Simulation summary

SrV2P4O14 in P-1, +1.5% uniaxial strain along [010] / r²SCAN / magnetization M: 0.19 μB/atom
B2FeNi in I-4m2, (001) biaxial strain, ε = -3.6% / GGA-PBE / unit-cell parameter a: 2.848 Å / c-axis lattice parameter: 15.26 Å / density ρ: 7.310 g/cm³ / mean nearest-neighbour distance: 1.935 Å / distance from nickel to the closest atom in its first coordination shell: 2.106 Å / distance from Ni to its farthest first-shell neighbor: 2.205 Å
BaTiO3 in Amm2, -1.5% biaxial strain in the (010) plane / GGA-PBE / V/N: 13.2 A^3/atom; vs experiment: unstrained BaTiO3 (Amm2): volume = 12.87 Å³/atom (diffraction)
BeZn2 in Amm2 / GGA-PBE / density of states within about 0.2 eV of the Fermi energy: 0.197 states/eV per atom
cubic Ba2BiO6Ta in Fm-3m / PET-MAD-S 1.6 (machine-learned potential) / V/N: 15.9 A^3/atom
Ta3N5 in Imm2, +3% biaxial strain in the (001) plane, other dimensions held / LDA / hole eff. mass (directional harmonic avg.): 1.197 m₀ / E_strained − E_unstrained: 36.13 meV atom⁻¹ / mean in-plane normal stress in the tension-positive convention: 16.18 GPa
ordered Na0.5Li0.5TaO3 in Fm-3m / LDA / theoretical minimum direct energy gap: 2.206 eV
AsAuSi in F-43m, at the lattice parameters of NiSiAs / GGA-PBEsol (remark: without LO-TO splitting) / highest Γ-point phonon frequency: 325 cm^-1
ordered Mg0.5Cd0.5BC in Pmm2 / PET-OMat-S (machine-learned potential) (remark: doubtful: it relaxed to a cell whose proportions differ from the given one's by over 8%) / ΔHf: 0.34 eV/atom
MnFe2Pd2Ni7 in P4mm, -1% biaxial strain in the (001) plane / GGA-PBEsol / lattice strain Δd/d0 of the (001) planes: 1.190 %
Sn2SO3 in R-3m / MACE-MPA-0 (machine-learned potential) / elastic modulus C44: 36.69 GPa / VRH Poisson's ratio: 0.275 / longitudinal sound velocity vl (polycrystalline): 4.609 km s⁻¹ / polycrystalline transverse sound velocity: 2.567 km s⁻¹ / Debye temperature from elastic constants: 330.4 K
Mn3SiW2 in P63/mmc, -1.2% uniaxial strain parallel to [0001] / GGA-PBEsol / density of states within about 0.4 eV of the Fermi energy: 1.075 states/eV per atom / spin polarisation in the vicinity of the Fermi level: 28.54 % / maximum local spin moment: 1.202 μ_B / E_strained − E_unstrained: 2.372 meV atom⁻¹ / longitudinal stress in uniaxial tension (+) or compression (−): -5.281 GPa
ordered Ba0.5Ca0.5TiO3 in Amm2 / WC / V/N: 12.4 A^3/atom
OS5Y4 in Cm / MACE-MPA-0+D3(BJ) (machine-learned potential) / isotropic shear modulus μ (Hill approximation): 24.50 GPa / E_Hill: 66.31 GPa / VRH Poisson's ratio: 0.353 / longitudinal sound velocity vl (polycrystalline): 5.128 km s⁻¹ / polycrystalline transverse sound velocity: 2.444 km s⁻¹ / Debye temperature from elastic constants: 294.2 K
Co2PtSi6 in Immm / GGA-PBEsol / V/N: 13.5 A^3/atom
Mo3S8Ti in P-6m2 / GFN1-xTB (tight binding) (remark: doubtful: it relaxed to a cell whose proportions differ from the given one's by over 8%) / minimum optical phonon frequency ω_min at the Γ point (imaginary modes negative): 13.13 cm^-1
tantalum(V) oxide in Cmmm, -2.4% uniaxial strain parallel to [001] / HSE06@PBE / theoretical band gap: 4.01 eV; vs experiment: unstrained Ta2O5 (phase not stated): band gap = 4.0 eV (approximate)
CO2Ti2 in I-4m2, at 4 gigapascals / GGA-PBE / relative volume change: -12.89 %
BaMnNbSb2 in I-4m2 / SevenNet-0 (machine-learned potential) / ΔHf: -0.34 eV/atom
Al8MoTi3 in Amm2, +0.75% uniaxial strain parallel to [100] / MACE-MPA-0 (machine-learned potential) / E_strained − E_unstrained: 0.254 meV atom⁻¹ / longitudinal stress in uniaxial tension (+) or compression (−): 0.714 GPa
AgGeN in P63mc / SCAN (remark: doubtful: it includes the strain energy of another functional's geometry) / ΔHf: 0.27 eV/atom
AgAlCs2F6 in Fm-3m / GGA-PBE / VRH Poisson's ratio: 0.391 / longitudinal sound velocity vl (polycrystalline): 3.270 km s⁻¹ / polycrystalline transverse sound velocity: 1.385 km s⁻¹ / Debye temperature from elastic constants: 180.5 K
AlCoRuTa in P4mm / PET-OMat-S (machine-learned potential) / bulk elastic modulus: 200 GPa
scheelite-type hafnium germanate, at 20 gigapascals / LAK (remark: doubtful) / hole eff. mass (directional harmonic avg.): 3.735 m₀